Simulation summary

crystal; space group; case; theory; remark; result; expt.
Al2NP; R-3m, rhombohedral; -; PET-OMAD-S (machine-learned potential); -; formation enthalpy -0.56 eV per atom; -
L11 PtCu; R-3m; -; GGA-PBE; -; V/N 14.0 Å3/atom; -
HfPd2Ga; Fm-3m, cubic; -; LDA; -; "electronic DOS in a window of about ±0.2 eV centered on the Fermi energy 0.564 states/eV per atom; mean Fermi velocity ⟨vF⟩ 4.497 10⁵ m/s"; -
SiTiC; Cmmm, orthorhombic; -; GGA-PBEsol; without LO-TO splitting; highest Γ-point phonon frequency 754 cm⁻¹; -
ordered Mg0.5Cd0.5Se; R-3m, rhombohedral; -; GGA-PBEsol; doubtful; hole conductivity effective mass (directional harmonic mean) 0.637 m_0; -
gamma-MoC; P-6m2, hexagonal; pressurized to 2.5 GPa; PET-OMAD-S (machine-learned potential); -; V/N 10.1 Å3/atom; -
rock salt CaS; -; pressurized to 4 GPa; GGA-PBEsol; -; B0 78 GPa; CaS (oldhamite, Fm-3m): bulk modulus = 56.7 GPa (XRD under pressure)
ordered Sc0.5Al0.5N; P4/nmm, tetragonal; -; LAK; doubtful: it includes the strain energy of another functional's geometry; formation enthalpy -1.61 eV per atom; -
ordered Sc0.5Ga0.25Al0.25N; R3m, rhombohedral; -; GGA-PBEsol; -; formation enthalpy -1.38 eV per atom; -
ordered Ga0.5Al0.5N; P4/mmm, tetragonal; -2.4% biaxial strain parallel to (001); GGA-PBEsol; -; "GH 202.1 GPa; E_VRH 487.2 GPa; elastic constant C11 660.8 GPa; elastic constant C12 80.34 GPa; elastic constant C13 174.6 GPa"; -
zinc-blende ZnS; F-43m; +0.8% biaxial strain in the (001) plane; rev-vdW-DF2; -; V/N 19.9 Å3/atom; unstrained ZnS (F-43m): volume = 19.84 Å³/atom (diffraction)
ordered Al0.5Sc0.25In0.25N; R-3m, rhombohedral; -; GGA-PBEsol; without LO-TO splitting; highest Γ-point phonon frequency 719 cm⁻¹; -